Calculated properties

Formula, Space group, Case, Method, Theoretical maximum bandgap in the neighbourhood of the Fermi energy [eV], Theoretical electronic gap between occupied and empty levels [eV], experiment
titanium trisulfide, "P2₁/m, No. 11", "Sr substituting for Ti (Sr_Ti), 1 of 8 replaced", HSE03, 0.714, 0.714, undoped TiS3 (P21/m): band gap 1.07 eV (optical absorption)